## HfGeSi4N8 [Pm], neutral vacant Si site (VSi) (site 2 of 4), 42-atom cell
DFT-PBE results
calculated widest DOS gap near the Fermi level EF: 1.767 eV
calculated gap between the highest occupied and lowest unoccupied levels: 0.000 eV

## magnesium titanium trioxide (MgTiO3), 2D form
WC results
calculated widest DOS gap near the Fermi level EF: 3.444 eV
calculated gap between the highest occupied and lowest unoccupied levels: 3.444 eV

## Al2AsSb [R3m], neutral Li interstitial, 28-atom cell
SCAN results
calculated widest DOS gap near the Fermi level EF: 0.828 eV
calculated gap between the highest occupied and lowest unoccupied levels: 0.000 eV

## chalcopyrite silver gallium ditelluride, Zn atom occupying an Ag lattice site (ZnAg), 1 in 8
DFT-PBE results
calculated widest DOS gap near the Fermi level EF: 0.215 eV
calculated gap between the highest occupied and lowest unoccupied levels: 0.000 eV
experiment: undoped AgGaTe2 (I-42d): band gap 1.32 eV

## reidite (ZrSiO4) [I41/a], neutral Si-on-Zr antisite, 24-atom cell
DFT (LDA) results
calculated widest DOS gap near the Fermi level EF: 3.133 eV
calculated gap between the highest occupied and lowest unoccupied levels: 3.133 eV
experiment: undoped ZrSiO4 (phase not stated): band gap 6.5 eV

## cubic BaZrO3 [Pm-3m], N substituting for O, 16.7% N
DFT-PBE results
calculated widest DOS gap near the Fermi level EF: 1.753 eV
calculated gap between the highest occupied and lowest unoccupied levels: 0.000 eV
experiment: undoped BaZrO3 (perovskite, Pm-3m): band gap 5.0 eV (powder, optical spectroscopy)

## TlSbO2 [P4mm], under -2.25% of biaxial strain in the (001) plane (on the ordered crystal's own axes)
DFT-PBE results
calculated widest DOS gap near the Fermi level EF: 1.099 eV
calculated gap between the highest occupied and lowest unoccupied levels: 1.099 eV

## wurtzite InN [P63mc], neutral N vacancy, 36-atom cell
DFT (r2SCAN) results
calculated widest DOS gap near the Fermi level EF: 1.118 eV
calculated gap between the highest occupied and lowest unoccupied levels: 0.000 eV
experiment: undoped InN (wurtzite, P63mc): band gap 0.7 eV (298 K, approximate)

## 6H-ZnS [P63mc], Cu substituting for Zn (site 2 of 3), 1 in 18
PBE+D3(BJ) results
calculated widest DOS gap near the Fermi level EF: 2.136 eV
calculated gap between the highest occupied and lowest unoccupied levels: 0.000 eV
experiment: undoped ZnS (6H, P63mc): band gap 3.84 eV

## HfGe5N8 [I-4]
DFT (r2SCAN) results
calculated widest DOS gap near the Fermi level EF: 1.971 eV
calculated gap between the highest occupied and lowest unoccupied levels: 1.971 eV

## indium gallium zinc oxide (InGaZnO4) [R3m]
HSEsol results
calculated widest DOS gap near the Fermi level EF: 2.905 eV
calculated gap between the highest occupied and lowest unoccupied levels: 2.905 eV
experiment: InGaZnO4 (R-3m): band gap 3.27 eV (powder, optical gap)

## monoclinic caustic soda [P21/m], F atom occupying an O lattice site (FO), under +0.75% of biaxial strain in the (010) plane, 12.5% F
HSE06@PBE results
remark: doubtful
calculated widest DOS gap near the Fermi level EF: 2.669 eV

## phenacite-type trigermanium tetranitride, O atom occupying a N lattice site (ON) (site 1 of 2), 1 in 24
DFT-PBEsol results
calculated widest DOS gap near the Fermi level EF: 1.779 eV
calculated gap between the highest occupied and lowest unoccupied levels: 0.000 eV

## Bi2Sb2SeTe5 [Cm], neutral Bi-on-Sb antisite (next to 6 Te), 30-atom cell
HSE06@PBE results
calculated widest DOS gap near the Fermi level EF: 0.581 eV
calculated gap between the highest occupied and lowest unoccupied levels: 0.581 eV

## Cd2SSe [P3m1], Bi substituting for Se, 1 in 9
hybrid DFT (HSE06) results
calculated widest DOS gap near the Fermi level EF: 0.380 eV
largest atomic spin magnetic moment: 0.418 μB

## GeSi3O8 [Cmmm]
PBE0+D3(BJ)-ATM results
calculated widest DOS gap near the Fermi level EF: 6.347 eV
calculated gap between the highest occupied and lowest unoccupied levels: 6.347 eV

## ordered Sn0.5Si0.5C [P63mc], neutral vacant Si site (VSi), 32-atom cell
HSE06@PBE results
remark: doubtful: the cell, or its vacuum, may be too small for this result
calculated widest DOS gap near the Fermi level EF: 1.337 eV
calculated gap between the highest occupied and lowest unoccupied levels: 1.337 eV

## LiCd5O3F5 [R3m], In atom occupying a Cd lattice site (InCd) (next to 1 F and 3 O), 1 in 10
DFT (LDA) results
calculated widest DOS gap near the Fermi level EF: 0.289 eV
calculated gap between the highest occupied and lowest unoccupied levels: 0.000 eV

## Y3ScO6 [R3], La atom occupying an Y lattice site (LaY) (site 2 of 3), 1 in 9
hybrid DFT (HSE06) results
calculated widest DOS gap near the Fermi level EF: 5.948 eV
calculated gap between the highest occupied and lowest unoccupied levels: 5.948 eV

## BCT-zinc monoxide, neutral vacant O site (VO), under +3% of biaxial strain in the (001) plane, 32-atom cell
DFT-PBEsol results
calculated widest DOS gap near the Fermi level EF: 1.564 eV
calculated gap between the highest occupied and lowest unoccupied levels: 1.564 eV
experiment: undoped ZnO (phase not stated): band gap 3.37 eV (intrinsic ZnO)

## Cu2ScAlO4 [P2/m]
DFT-PBEsol results
calculated widest DOS gap near the Fermi level EF: 2.022 eV
calculated gap between the highest occupied and lowest unoccupied levels: 2.022 eV

## lead metaantimonate (PbSb2O6) [P-31m]
PBE0 results
calculated widest DOS gap near the Fermi level EF: 4.053 eV
calculated gap between the highest occupied and lowest unoccupied levels: 4.053 eV
experiment: band gap 3.54 eV (powder, UV-vis diffuse reflectance)

## Ba4Nb2O9 [P63/m], Pb atom occupying a Ba lattice site (PbBa) (site 3 of 3), 1 in 8
HSE06@PBE results
calculated widest DOS gap near the Fermi level EF: 4.335 eV
calculated gap between the highest occupied and lowest unoccupied levels: 4.335 eV

## CsCu2Br3 [Cmcm], neutral vacant Cs site (VCs), 24-atom cell
hybrid DFT (HSE06) results
calculated widest DOS gap near the Fermi level EF: 3.067 eV
calculated gap between the highest occupied and lowest unoccupied levels: 0.198 eV
net magnetic moment of the simulation cell (spin only): 1 μB
largest atomic spin magnetic moment: 0.117 μB
experiment: undoped CsCu2Br3 (Cmcm): optical gap 3.89 eV (powder, photoluminescence excitation peak at room temperature)